Simulation summary

We ran PET-OMat-S (machine-learned potential) on HfZrN2 (hafnium zirconium nitride) (P-6m2) and found that its transverse acoustic velocity vT in polycrystalline form is 3.693 km/s and its elastic Debye temperature θD is 534.1 K. We ran DFT (LDA) on Al3AsSb2 (I-4m2) and found that its transverse acoustic velocity vT in polycrystalline form is 2.790 km/s and its elastic Debye temperature θD is 309.9 K. When Al3PAsSb (P3m1) is calculated with DFT (r2SCAN), the transverse acoustic velocity vT in polycrystalline form is 3.425 km/s and the elastic Debye temperature θD is 392.1 K. When Al2SbAs (P-4m2) is calculated with DFT (r2SCAN), the transverse acoustic velocity vT in polycrystalline form is 3.080 km/s and the elastic Debye temperature θD is 343.4 K. When the K-Mn-Bi compound KMnBi (P4/nmm) is calculated with DFT (PBEsol), the transverse acoustic velocity vT in polycrystalline form is 1.581 km/s and the elastic Debye temperature θD is 169.0 K. We ran DFT (PBE) on wurtzite SiGe (P63mc) and found that its transverse acoustic velocity vT in polycrystalline form is 3.844 km/s and its elastic Debye temperature θD is 450.2 K. We ran DFT (PBE) on InGa3Al2P6 (indium gallium aluminum phosphide) (Pm) and found that its transverse acoustic velocity vT in polycrystalline form is 3.563 km/s and its elastic Debye temperature θD is 422.2 K. When Ga3Al2InN6 (P31m) is calculated with DFT (PBEsol), the transverse acoustic velocity vT in polycrystalline form is 4.270 km/s and the elastic Debye temperature θD is 624.2 K. When HfTa (alloy, Im-3m) is measured, the Debye temperature is 151.6 K (calorimetric, low-temperature specific heat). We ran DFT (PBEsol) on the Hf-Ta compound HfTa (Cmmm) and found that its transverse acoustic velocity vT in polycrystalline form is 1.554 km/s and its elastic Debye temperature θD is 195.1 K. We ran PET-OMat-S (machine-learned potential) on CrTiNbN3 (P-3m1) (P-3m1 order with 33% unlike pairs) and found that its transverse acoustic velocity vT in polycrystalline form is 4.284 km/s and its elastic Debye temperature θD is 665.2 K. When HfNbC2 (hafnium niobium carbide) (Fd-3m) is calculated with MACE-MPA-0 (machine-learned potential), the transverse acoustic velocity vT in polycrystalline form is 4.333 km/s and the elastic Debye temperature θD is 626.3 K. Experimentally, Si (Ia-3) has a Debye temperature of 517 K (polycrystal, calorimetric, low-temperature heat capacity). Experimentally, Si (Fd-3m) has a transverse speed of sound of 5.34 km/s. We ran DFT (PBE) on BC8 elemental silicon and found that its transverse acoustic velocity vT in polycrystalline form is 5.001 km/s and its elastic Debye temperature θD is 621.3 K. When Ge3Si11 (R3m) is calculated with GFN1-xTB (tight binding), the transverse acoustic velocity vT in polycrystalline form is 3.965 km/s and the elastic Debye temperature θD is 466.1 K. When MgCd2HgS4 (magnesium cadmium mercury sulfide) (P1) (ordered P1 structure with 67% unlike-atom pairs) is calculated with MACE-MPA-0 (machine-learned potential), the transverse acoustic velocity vT in polycrystalline form is 1.778 km/s and the elastic Debye temperature θD is 202.1 K. Experiment gives Y2O3 (Ia-3) a Debye temperature of 451 K. Experiment gives Y2O3 (cubic, Ia-3) a transverse speed of sound of 3.609 km/s (polycrystal, 298 K, resonance). We ran DFT (PBE) on A-type yttrium sesquioxide and found that its transverse acoustic velocity vT in polycrystalline form is 2.791 km/s and its elastic Debye temperature θD is 390.5 K. In experiments on NiSi (Pnma), the Debye temperature is 497 K (single crystal, calorimetric, T^3 term of the low-temperature specific heat). When nickel monosilicide (Pmmn) is calculated with DFT (PBEsol), the transverse acoustic velocity vT in polycrystalline form is 3.497 km/s and the elastic Debye temperature θD is 519.3 K. When PbCsClI2 (Pmmm) is calculated with DFT (PBEsol), the transverse acoustic velocity vT in polycrystalline form is 1.102 km/s and the elastic Debye temperature θD is 106.0 K. When FeRu (Fd-3m) is calculated with PET-OMat-S (machine-learned potential) (remark: not the ground state), the transverse acoustic velocity vT in polycrystalline form is 3.154 km/s and the elastic Debye temperature θD is 442.5 K. When CsMnH3 (cesium manganese hydride) (Pm-3m) is calculated with DFT (PBEsol), the transverse acoustic velocity vT in polycrystalline form is 2.583 km/s and the elastic Debye temperature θD is 353.1 K. When GaAlPBi (Ima2) is calculated with PET-OMat-S (machine-learned potential), the transverse acoustic velocity vT in polycrystalline form is 2.319 km/s and the elastic Debye temperature θD is 257.0 K. When inverse spinel dicadmium stannate (Imma) is calculated with DFT (PBE), the transverse acoustic velocity vT in polycrystalline form is 2.424 km/s and the elastic Debye temperature θD is 331.4 K. We ran PET-OMAD-S (machine-learned potential) on HfTa2C3 (hafnium tantalum carbide) (P21/m) and found that its transverse acoustic velocity vT in polycrystalline form is 3.442 km/s and its elastic Debye temperature θD is 507.1 K. We ran DFT (PBE) on CuAu-ordered AlGaAs2 (P-4m2) and found that its transverse acoustic velocity vT in polycrystalline form is 3.049 km/s and its elastic Debye temperature θD is 350.7 K. Measurements on Cu2O (Pn-3m) find a Debye temperature of 181 K (from elastic constants). We ran DFT (PBEsol) on cuprite red copper oxide (remark: doubtful) and found that its transverse acoustic velocity vT in polycrystalline form is 0.947 km/s and its elastic Debye temperature θD is 138.4 K. We ran rigid-ion Morse (force field) on TiZrSrBaO6 (P4/n) (remark: doubtful) and found that its transverse acoustic velocity vT in polycrystalline form is 3.966 km/s and its elastic Debye temperature θD is 553.3 K. When PtPdSi (P-43m) is calculated with PET-OMat-S (machine-learned potential), the transverse acoustic velocity vT in polycrystalline form is 1.629 km/s and the elastic Debye temperature θD is 219.7 K. When Au (Fm-3m) is measured, the transverse speed of sound is 1200 m/s (293 K, hard-drawn) and the Debye temperature is 170 K (3-layer polytype, calorimetric, Debye curve fitted where Cm = half of 3R). When fcc gold is calculated with DFT (PBEsol), the transverse acoustic velocity vT in polycrystalline form is 1.127 km/s and the elastic Debye temperature θD is 148.5 K. When AlGaAsSb (R3m) is calculated with r²SCAN+rVV10, the transverse acoustic velocity vT in polycrystalline form is 2.865 km/s and the elastic Debye temperature θD is 321.4 K. We ran PET-OMat-S (machine-learned potential) on Hf2VN3 (hafnium vanadium nitride) (P21/m) and found that its transverse acoustic velocity vT in polycrystalline form is 3.412 km/s and its elastic Debye temperature θD is 510.3 K. We ran PBE+D3 on Sn2GeGa (Cm) and found that its transverse acoustic velocity vT in polycrystalline form is 1.689 km/s and its elastic Debye temperature θD is 196.9 K. When Fe3Ge2 (iron germanide) (P-6m2) is calculated with DFT (PBEsol), the transverse acoustic velocity vT in polycrystalline form is 3.114 km/s and the elastic Debye temperature θD is 440.4 K. We ran SevenNet-0 (machine-learned potential) on NbHfEuKO6 (P42/mmc) and found that its transverse acoustic velocity vT in polycrystalline form is 3.707 km/s and its elastic Debye temperature θD is 511.9 K.